Calculated properties

## orthorhombic Sr₂Bi₂MnO₆ (Imm2, orthorhombic)
DFT (r2SCAN) results
maximum on-site magnetic moment: 3.27 Bohr magnetons
μ_0M_s: 0.00 T
magnitude of the spin polarization at the Fermi level: 0.0 %
ferromagnetic stabilization energy relative to the lowest competing magnetic order: -11 meV per magnetic atom

## tetragonal SrVReO₆ (P4/nmm, tetragonal)
r2SCAN+U results
maximum on-site magnetic moment: 1.21 Bohr magnetons
μ_0M_s: 0.03 T
magnitude of the spin polarization at the Fermi level: 35 %
ferromagnetic stabilization energy relative to the lowest competing magnetic order: -56 meV per magnetic atom

## rhombohedral Ba₂MnReO₆ (R3̄m, rhombohedral)
DFT (r2SCAN) results
maximum on-site magnetic moment: 4.05 Bohr magnetons
μ_0M_s: 0.17 T
magnitude of the spin polarization at the Fermi level: 100 %
experimental value: Ba2MnReO6 (Fm-3m): saturation moment per atom 0.391 μB

## orthorhombic Sr₂CoO₃F (Fmm2, orthorhombic)
r2SCAN+U results
maximum on-site magnetic moment: 2.86 Bohr magnetons
μ_0M_s: 0.00 T
ferromagnetic stabilization energy relative to the lowest competing magnetic order: -154 meV per magnetic atom
experimental value: Sr2CoO3F (alloy, I4/mmm): ordered moment 3.18 μB (for Co, 3 K, neutron powder diffraction)

## tetragonal Th₃Mn₂Co₂Si₄ (I4mm, tetragonal)
DFT (r2SCAN) results
maximum on-site magnetic moment: 3.46 Bohr magnetons
μ_0M_s: 0.15 T
magnitude of the spin polarization at the Fermi level: 11 %
ferromagnetic stabilization energy relative to the lowest competing magnetic order: -48 meV per magnetic atom

## CrC2O4 (C2/m)
r2SCAN+U results
maximum on-site magnetic moment: 3.08 Bohr magnetons
μ_0M_s: 0.00 T
ferromagnetic stabilization energy relative to the lowest competing magnetic order: -3 meV per magnetic atom

## rhombohedral Zr₂Fe₃Sn (R3̄m, rhombohedral)
DFT (PBE) results
maximum on-site magnetic moment: 1.88 Bohr magnetons
μ_0M_s: 0.51 T
magnitude of the spin polarization at the Fermi level: 10 %
ferromagnetic stabilization energy relative to the lowest competing magnetic order: 11 meV per magnetic atom

## Rb4Mn3Cl4F8 (I4/mmm)
r2SCAN+rVV10 results
remark: the magnetic order is undecided
maximum on-site magnetic moment: 4.17 Bohr magnetons
μ_0M_s: 0.08 T
ferromagnetic stabilization energy relative to the lowest competing magnetic order: -60 meV per magnetic atom

## tetragonal TiTa₂VC₄ (I4/mmm, tetragonal)
DFT (r2SCAN) results
maximum on-site magnetic moment: 0.91 Bohr magnetons
μ_0M_s: 0.00 T
magnitude of the spin polarization at the Fermi level: 0.0 %
ferromagnetic stabilization energy relative to the lowest competing magnetic order: -53 meV per magnetic atom

## cubic CsW₄O₁₂ (F4̄3m, cubic)
DFT (PBEsol) results
remark: the magnetic order is undecided
maximum on-site magnetic moment: 0.08 Bohr magnetons
μ_0M_s: 0.03 T
magnitude of the spin polarization at the Fermi level: 64 %
ferromagnetic stabilization energy relative to the lowest competing magnetic order: 2 meV per magnetic atom

## triclinic Ni₅V₂O₈F₄ (P1̄, triclinic)
DFT (r2SCAN) results
maximum on-site magnetic moment: 1.66 Bohr magnetons
μ_0M_s: 0.00 T
ferromagnetic stabilization energy relative to the lowest competing magnetic order: -7 meV per magnetic atom

## orthorhombic NiTeO₃ (Pnma, orthorhombic)
r2SCAN+U results
maximum on-site magnetic moment: 1.70 Bohr magnetons
μ_0M_s: 0.00 T
ferromagnetic stabilization energy relative to the lowest competing magnetic order: -24 meV per magnetic atom
experimental value: ordered moment 1.88 μB (for Ni, along b, 2.5 K, neutron powder diffraction)

## Tl2MnS6 (R-3)
DFT (r2SCAN) results
maximum on-site magnetic moment: 2.86 Bohr magnetons
μ_0M_s: 0.00 T
ferromagnetic stabilization energy relative to the lowest competing magnetic order: -70.9 meV per magnetic atom

## orthorhombic ordered Sr₀.₅Ca₀.₅FeO₃ (Imm2, orthorhombic)
r2SCAN+U results
maximum on-site magnetic moment: 3.48 Bohr magnetons
μ_0M_s: 0.84 T
magnitude of the spin polarization at the Fermi level: 100 %
ferromagnetic stabilization energy relative to the lowest competing magnetic order: 82 meV per magnetic atom

## MnCoGe2 (P21)
DFT (r2SCAN) results
maximum on-site magnetic moment: 2.75 Bohr magnetons
μ_0M_s: 0.00 T
magnitude of the spin polarization at the Fermi level: 0.0 %
ferromagnetic stabilization energy relative to the lowest competing magnetic order: -17 meV per magnetic atom

## monoclinic Ba₂Cu(PO₄)₂ (C2/m, monoclinic)
hybrid DFT (HSE06) results
maximum on-site magnetic moment: 0.76 Bohr magnetons
μ_0M_s: 0.00 T
ferromagnetic stabilization energy relative to the lowest competing magnetic order: -7 meV per magnetic atom